First-principles data

tetragonal TaOsRh₂ (P4/mmm, tetragonal) / r²SCAN / computed electronic band gap: 0.00 eV
tetragonal Zn₂SnPbSb₄ (I4̄, tetragonal), at p = 3 GPa / HSE (remark: doubtful) / computed electronic band gap: 0.22 eV
orthorhombic Ca₃GeO (Imma, orthorhombic), (001)-plane biaxial strain: +1.5% / HSE03 / computed electronic band gap: 0.46 eV; vs expt.: Ca3GeO (Imma): optical gap 0.8 eV (from a Tauc plot for a direct gap, at room temperature, by diffuse reflectance, on a pressed powder)
trigonal CdZn₄Te₅ (P3m1, trigonal), biaxially strained by +2% in the (0001) plane, cell otherwise fixed / r²SCAN+rVV10 / computed electronic band gap: 1.35 eV
trigonal Sc₂LiGa₃ (P3m1, trigonal) / r²SCAN+SOC / computed electronic band gap: 0.00 eV
rhombohedral silver thiogallate (R3m, rhombohedral) / vdW-DF3-opt1 / computed electronic band gap: 0.55 eV; vs expt.: AgGaS2 (phase not stated): band gap 2.7 eV (single crystal, approximate)
monoclinic FePS (P2₁/c, monoclinic) / HSE / computed electronic band gap: 1.32 eV; vs expt.: band gap 0.25 eV (arsenopyrite type, ceramic, thermal gap, from data above 500 K, resistivity versus temperature)
Ba2SSe (R-3m) / HSE / computed electronic band gap: 2.96 eV
trigonal InAlSb₂ (P3m1, trigonal), (0001)-plane biaxial strain: -2.25% / HSE / computed electronic band gap: 1.08 eV
LaPbS2Cl (P21/m) / r²SCAN / computed electronic band gap: 2.03 eV
orthorhombic antimony triselenide, (010)-plane biaxial strain: -3% / evGW0@r²SCAN / computed electronic band gap: 1.24 eV; vs expt.: unstrained Sb2Se3 (orthorhombic, Pnma): band gap 1.2 eV (0 K, approximate)
Si3C (C2/m), +0.75% biaxial strain in the (001) plane / HSE / computed electronic band gap: 0.00 eV
rhombohedral CsRbCdSnCl₆ (R3, rhombohedral) / vdW-DF3-opt2 / computed electronic band gap: 1.93 eV
orthorhombic Al₂Ga₂SbAs₃ (Pmm2, orthorhombic), (001)-plane biaxial strain: +0.75% / r²SCAN / computed electronic band gap: 0.85 eV
Ruddlesden-Popper Ba₂ZrO₄ (I4/mmm, tetragonal), (001)-plane biaxial strain: -3% / HSE / computed electronic band gap: 4.83 eV
L10 TaIr, +1% strain applied along the [100] axis / HSE / computed electronic band gap: 0.00 eV